Calculated properties

Q: What does HISS give for HgTe [F-43m] (at 2 GPa)?
A: The calculated minimum direct band gap is 0.374 eV.
As measured, HgTe (F-43m) at ambient pressure has a band gap of 0 eV (a semimetal, at an unstated temperature).

Q: What does r2SCAN meta-GGA give for trigonal Sr$_2$CaTe$_3$ [No. 164]?
A: The E$_{form}$ is -2.00 eV per atom.

Task: estimate the HSE06 hybrid DFT result for LaIrGe [P4/nmm].
Answer: V/N 22.4 Å^3/atom

Q: What does HSE06 hybrid DFT give for trigonal HfNb$_3$Ga$_2$N$_2$ [No. 156]?
A: The calculated bandgap energy is 0.00 eV.

Q: What does GGA-PBEsol give for Mg2ZnBN3 [P63/mmc]?
A: The V/N is 12.1 Å^3/atom.

Task: estimate the MACE-MPA-0 (machine-learned potential) result for orthorhombic VWO$_5$ [No. 38] (using the RuWO$_5$ cell parameters) (remark: without LO-TO splitting).
Answer: ω$_{max}$(Γ) 793 cm-1

Task: estimate the PET-OMat-S (machine-learned potential) result for cubic YLaAgCu [No. 216].
Answer: lowest zone-centre optic mode frequency (negative when imaginary) 60.57 cm-1

Q: What does r2SCAN meta-GGA give for L12 NbZn$_3$ [No. 221]?
A: The lowest zone-centre optic mode frequency (negative when imaginary) is 147.9 cm-1.

Task: estimate the r2SCAN meta-GGA result for monoclinic Zn$_3$PI$_3$ [No. 6] (-3.6% axial strain in the [100] direction).
Answer: lattice constant a 6.666 Å, unit cell dimension b 4.159 Å, c 7.417 Å, mass per unit volume 4.908 g/cm^3, mean NN distance 2.460 Å and minimum first-shell coordination distance d$_{min}$ of Zn 2.279 Å
When unstrained Zn3PI3 (disordered defect zincblende, F-43m) is measured, the density is 4.87 g/cm³.

Task: estimate the GGA-PBEsol result for trigonal B$_3$P$_2$Sb [No. 156] (+0.5% (0001) biaxial strain).
Answer: E(ε) − E(0) 0.731 meV per atom and average in-plane stress (tensile positive) 1.750 GPa

Task: estimate the MACE-MPA-0 (machine-learned potential) result for tetragonal KGaSiS$_4$ [No. 82].
Answer: elastic tensor component C$_{44}$ 13.77 GPa, ν$_{VRH}$ 0.254, polycrystalline longitudinal elastic wave velocity v$_l$ 4.287 km s⁻¹, polycrystalline transverse sound velocity 2.460 km s⁻¹ and Debye temperature from elastic wave velocities 275.9 K

Task: estimate the GGA-PBEsol result for HfTiSn [I4mm].
Answer: lowest zone-centre optic mode frequency (negative when imaginary) 147.8 cm-1, basal-plane ρ$_e$-ph at 300 K 75.53 uOhm cm, phonon-limited resistivity along the c axis at 300 K 38.62 uOhm cm, electron-phonon coupling strength λ 0.319 and electron mean free path at 300 K 6.172 nm

Q: What does GGA-PBEsol give for tetragonal Mg$_2$Mn$_2$SeTe$_3$ [No. 115] (remark: not the ground state)?
A: The lowest zone-centre optic mode frequency (negative when imaginary) is 37.03 cm-1.

Task: estimate the BEEF-vdW result for ZnInAl3 [Cm].
Answer: V/N 20.0 Å^3/atom

Q: What does GGA-PBEsol give for rhombohedral WMoO$_6$ [No. 160] (+2% axial strain in the [0001] direction)?
A: The V/N is 14.1 Å^3/atom.

Task: estimate the DD-r²SCANH result for tetragonal BeMgZn$_2$S$_4$ [No. 111] (-0.5% (100) biaxial strain).
Answer: calculated bandgap energy 4.87 eV